{"compound": "RbGeBr₂I", "space_group": "P4/mmm, No. 123", "system": "at 8 GPa", "method": "PBE", "a-axis length [Å]": 5.166, "length of lattice vector c [Å]": 5.490, "density ρ [g/cm³]": 5.040, "average nearest-neighbor distance ⟨d_NN⟩ [Å]": 2.830, "shortest Br–X distance (X in the first shell) [Å]": 2.583, "distance from bromine to the furthest atom in its first coordination sphere [Å]": 2.583}
{"compound": "Si₂CO₆", "space_group": "C222, No. 21", "system": "at 2.5 GPa", "method": "PBEsol", "electron effective mass [m_e]": 0.55}
{"compound": "CaTaB₄C₄", "space_group": "P4/m, No. 83", "method": "PBEsol", "V/N [A^3/atom]": 9.0}
{"compound": "SnZrReSe₆", "space_group": "P3m1, No. 156", "method": "PBEsol", "remark": "doubtful: it includes the strain energy of another functional's geometry", "formation energy per atom [eV atom⁻¹]": -0.52}
{"compound": "SnSc2Te4", "system": "sheet", "method": "LDA", "electron effective mass [m_e]": 0.81}
{"compound": "Ta2O5", "space_group": "Cmmm", "system": "+2.4% biaxial strain in the (010) plane", "method": "PET-MAD-S 1.6 (machine-learned potential)", "V/N [A^3/atom]": 14.3, "experimental value": "unstrained Ta2O5 (Pmmm): volume 12.73 Å³/atom (diffraction)"}
{"compound": "Co₃Pd₂Ni₂", "space_group": "R3m, No. 160", "method": "EAM (force field)", "elastic tensor component C44 [GPa]": 49.11}
{"compound": "zinc-blende HfN", "method": "PBE", "remark": "doubtful: it includes the strain energy of another functional's geometry", "formation energy per atom [eV atom⁻¹]": -1.39, "experimental value": "HfN (NaCl type, Fm-3m): formation enthalpy -369.4 kJ/mol"}
{"compound": "ordered Al₀.₅Ga₁.₅O₃", "space_group": "R3, No. 146", "system": "+3% biaxial strain parallel to (0001), zero out-of-plane strain", "method": "PBE", "lowest ω_opt(Γ) (< 0 if imaginary) [cm⁻¹]": 137.3, "average electronic part of the relative permittivity": 4.397, "direction-averaged n(0)": 2.097, "n_e − n_o": -0.044}
{"compound": "BiAsSe₂Te", "space_group": "R3m, No. 160", "method": "PET-MAD-S 1.6+D3(BJ) (machine-learned potential)", "formation energy per atom [eV atom⁻¹]": -0.25}
{"compound": "Co2Si", "space_group": "P63/mmc", "system": "at 10 GPa", "method": "PBE", "density of states N(E) averaged over approximately E_F ± 0.2 eV [states/eV per atom]": 0.867}
{"compound": "MgO", "space_group": "Fm-3m", "method": "HSE06@PBE", "calculated electronic band gap [eV]": 6.63, "experimental value": "band gap 7.77 eV"}
{"compound": "MgGaAlSe4", "space_group": "I-4", "method": "r²SCAN", "a-axis length [Å]": 5.770, "length of lattice vector c [Å]": 10.78, "density ρ [g/cm³]": 4.045, "average nearest-neighbor distance ⟨d_NN⟩ [Å]": 2.429, "shortest Ga–X distance (X in the first shell) [Å]": 2.418, "distance from gallium to the furthest atom in its first coordination sphere [Å]": 2.418}
{"compound": "CdSnO₂", "space_group": "P2₁/m, No. 11", "method": "MACE-MPA-0+D3(BJ) (machine-learned potential)", "V/N [A^3/atom]": 16.8}
{"compound": "Pt2NiGe2", "space_group": "Amm2", "system": "at 7.5 GPa", "method": "PBE", "density of states N(E) averaged over approximately E_F ± 0.2 eV [states/eV per atom]": 0.404}
{"compound": "CoIrAl₂", "space_group": "Fm-3m, No. 225", "method": "PBEsol", "density of states N(E) averaged over approximately E_F ± 0.2 eV [states/eV per atom]": 0.391, "mean Fermi speed [10⁵ m/s]": 3.493}